{"formula": "trigonal Ga5Al3Se7S", "sg": "P3m1, #156", "xc": "PET-OMat-S+D3(BJ) (machine-learned potential)", "formation energy [eV per atom]": -0.61}
{"formula": "Mn2Ga2Si", "sg": "P-3m1", "case": "no spin", "xc": "DFT-r2SCAN", "DOS near EF (about ±0.4 eV) [states/eV per atom]": 1.234}
{"formula": "cubic intermetallic NbCo4Pt", "sg": "F-43m, #216", "xc": "DFT-r2SCAN", "remark": "doubtful", "Hill shear modulus [GPa]": 84.12, "E_Hill [GPa]": 224.3, "C11 [GPa]": 330.2, "C12 [GPa]": 171.3, "C44 [GPa]": 87.40, "Poisson's ratio (Hill)": 0.333}
{"formula": "BaSn2O3", "sg": "C2/c", "xc": "DFT-r2SCAN", "remark": "doubtful", "electron effective mass m* [m_e]": 0.59}
{"formula": "RbLiZnS2", "sg": "I-4m2", "xc": "DFT-HSE06", "calculated band gap [eV]": 3.66}
{"formula": "rhombohedral CdZn6Te7 (cadmium zinc telluride)", "sg": "R3m, #160", "xc": "DFT-PBEsol", "calculated band gap [eV]": 0.92}
{"formula": "K3SeO4F", "sg": "P-43m", "xc": "MS2", "remark": "doubtful", "hole eff. mass (directional harmonic avg.) [m_e]": 5.704}
{"formula": "trigonal Mg3Cd2HgSe6 (magnesium cadmium mercury selenide)", "sg": "P3m1, #156", "case": "at 4 GPa", "xc": "SCAN", "electron effective mass m* [m_e]": 0.14}
{"formula": "monoclinic CsK2Cu3C6 (cesium potassium copper carbide)", "sg": "C2/m, #12", "xc": "DFT-PBEsol", "formation energy [eV per atom]": 0.38}
{"formula": "triclinic tin dioxide (SnO2)", "sg": "P1, #1", "xc": "DFT-PBEsol", "cell volume per atom [Å^3/atom]": 26.8, "experimental value": "SnO2 (P42/mnm): volume = 11.92 Å³/atom (diffraction)"}
{"formula": "tetragonal mercurous iodide (HgI)", "sg": "I4/mmm, #139", "case": "biaxially strained by -3% in the (001) plane", "xc": "HSE06+D3", "unit-cell edge length a [angstrom]": 4.896, "c-axis length [angstrom]": 11.76, "D_calc [g/cm3]": 7.715, "mean nearest-neighbor separation [angstrom]": 2.693, "shortest Hg–X distance (X in the first shell) [angstrom]": 2.628, "longest Hg–neighbour distance in the first coordination sphere [angstrom]": 2.757, "experimental value": "unstrained HgI (tetragonal, I4/mmm): density = 7.7 g/cm³; unstrained HgI (I4/mmm): a = 4.897, c = 11.649 Å (single crystal, 150 K, single-crystal X-ray diffraction)"}
{"formula": "monoclinic CuGe2P3", "sg": "Cc, #9", "xc": "PET-MAD-S 1.6 (machine-learned potential)", "remark": "without LO-TO splitting", "top zone-centre optical mode [cm⁻¹]": 360}